Cd₂KSb₂ (P4/nmm, no. 129) / r²SCAN+rVV10 / volume 29.8 Å³/atom
delta-Cr (210) surface, no spin / r2SCAN / work function 4.45 eV; vs experiment: Cr (Im-3m): work function 4.51 eV (mean of literature values)
InSTb₃ (Pnma, no. 62) / r²SCAN+rVV10 / energy of formation -1.25 eV/atom
CuPtTe₄ (P2/m, no. 10) / r2SCAN / volume 25.1 Å³/atom
zinc-blende CdTe / an optimally tuned hybrid (PBE-based) / tuned share of exact exchange at short range 31.8 % / spread of the Wannier function that it's tuned on 3.55 Å²
CaHI (P4/nmm, no. 129) / r²SCAN+rVV10 / net moment 0.00 μB/atom
O₂PbSr (001) surface (P2₁/m, no. 11) / HSE06, as a correction to r²SCAN+rVV10 / ionisation energy by HSE06 at the most stable face 5.36 eV / electron affinity by HSE06 2.20 eV
CuNd₂Sn₆ (130) surface (Cmmm, no. 65) / r2SCAN / surface energy 0.83 J/m2
AlFe₃Pt₄ (112) surface (Pmmm, no. 47) / r2SCAN / adsorption energy of O by r2SCAN -0.408 eV
NiSi (Pmmn, no. 59) / r2SCAN / volume 11.3 Å³/atom; vs experiment: NiSi (Pnma): volume 12.10 Å³/atom (diffraction)
BiI₁₀LaO₃₀Rb₄ (C2, no. 5) / r²SCANh / volume 17.5 Å³/atom
BaLu2O4 (Pnma) / r²SCAN+rVV10 / density 8.92 g/cm³ / energy above competing phases -9 meV/atom / cohesive energy 6.91 eV/atom
güggenite (Cu₂MgO₃) / r²SCAN+U / bulk modulus 112 GPa
Ta4GaC3 (P63/mmc) / r2SCAN / volume 12.7 Å³/atom
Al₂Gd₃Ni₆ (Im3̄m, no. 229) / r2SCAN / shear modulus 54 GPa / Young's modulus 138 GPa
GeP (P63/mmc) / HSE06 / calculated least direct gap 2.08 eV / calculated band gap with spin-orbit coupling 0.88 eV; vs experiment: GeP (C2/m): band gap 0.9 eV
BiTl (P2₁/m, no. 11) / r²SCAN+rVV10 / volume 31.0 Å³/atom
Ga₄LaPt₆ (P6̄m2, no. 187) / r2SCAN / net moment 0.00 μB/atom
DyO₄Pa (I4₁/amd, no. 141) / r2SCAN / volume 12.8 Å³/atom
MgNiO₂ (001) surface (I4₁/amd, no. 141), sites: 1 / RPA, on RPBE's structures / adsorption energy of CO in the RPA -0.14 eV
Pd6BiSb (Pmma) / r2SCAN / density 12.02 g/cm³ / energy above competing phases 27 meV/atom / cohesive energy 3.98 eV/atom / states at Fermi level 0.51 per eV per atom
Fe₃Ir₅ (221) surface (Cmmm, no. 65) / r2SCAN (remark: on (221), C next to Ir, O to Fe and Ir) / barrier to splitting adsorbed CO2 in r2SCAN 0.13 eV / energy of CO2's fragments side by side in r2SCAN -1.86 eV
HfN₄Zr₃ (011̄8) surface (R3̄m, no. 166), slab: large / RPBE / adsorption energy of H by RPBE -0.34 eV
C₄N₅S₃ (P2₁/c, no. 14) / r²SCAN+rVV10 / bulk modulus 20 GPa